Computed values

A neutral Ge vacancy (next to 4 Ge) in Ge2Si (P31m) (36-atom cell) was studied in HSE, where its largest local magnetic moment (spin contribution) equals 0.000 Bohr magnetons.
Within TASK, Cu₃P₂O₈ (R3) (remark: not the ground state) is found to have a largest local magnetic moment (spin contribution) of 0.681 Bohr magnetons. Measurements on Cu3P2O8 (P-1) find an ordered moment of 0.68 μB (for Cu).
MnBi₂Te₄ (P1̄) was studied in GGA-PBEsol (remark: not the ground state), where its largest local magnetic moment (spin contribution) equals 4.247 Bohr magnetons. When MnBi2Te4 (R-3m) is measured, the ordered moment is 4.04 μB (for Mn, 10 K, neutron powder diffraction).
a (100)-oriented MgMnSi surface (P4/nmm) (7.6 Å film) was studied in HSEsol (remark: doubtful: the result may owe much to the strain of another method's geometry), where its largest local magnetic moment (spin contribution) equals 3.703 Bohr magnetons.